Calculations on C3H12InN in R3m, no. 160 with HSE06+D3 yield a V/N of 10.5 Å³ per atom.

With MGGAC, we obtain for Hf2Se4Te6Zr3 in Cm, no. 8 ([100] axis strained uniaxially by -4.5%) a N(E) within ~0.4 eV of EF of 0.149 states/eV per atom.

With r2SCAN-L, we obtain for YAgO2 in P63/mmc an electron band mass of 0.62 m_0.

With HSE06, we obtain for C2FeY in Amm2, no. 38 a N(E) within ~0.2 eV of EF of 0.194 states/eV per atom, a spin polarization around the Fermi energy of -11.20 % and a maximum local spin moment of 2.075 Bohr magnetons.

With PBEsol, we obtain for FeO6RuSr in P-31c, no. 163 (-1.5% (0001) biaxial strain) (remark: doubtful) a magnetic moment of 0.00 μB/atom.

Calculations on AsGeRh2 in Pmc21, no. 26 with r2SCAN+SOC yield a N(E) within ~0.2 eV of EF of 0.173 states/eV per atom.

With MN12-SX, we obtain for As4C5 in R3c, no. 161 a calculated minimum vertical band gap of 2.793 eV.

In experiments on unstrained Ga3Hf5 (P63/mcm), the volume is 19.48 Å³/atom (diffraction). Calculations on Ga3Hf5 in P63/mcm, no. 193 (+0.8% (0001) biaxial strain) with r2SCAN yield a V/N of 19.6 Å³ per atom.

Calculations on LaLuAl2O6 in R32 with PBEsol yield a calculated band-gap energy of 4.83 eV.

Calculations on Ba2CdO6Se in Fm-3m, no. 225 with PBEsol yield a formation enthalpy of -1.78 eV per atom.

Calculations on NbPt2Se8Sn in P2/m, no. 10 with rVV10 yield a N(E) within ~0.4 eV of EF of 0.361 states/eV per atom, a G_VRH of 19.03 GPa, an E_Hill of 49.23 GPa and an isotropic Poisson ratio (VRH) of 0.294.

Calculations on AlCOY in R-3m, no. 166 ([11-20] axis strained uniaxially by -0.8%) with r2SCAN yield a V/N of 13.3 Å³ per atom.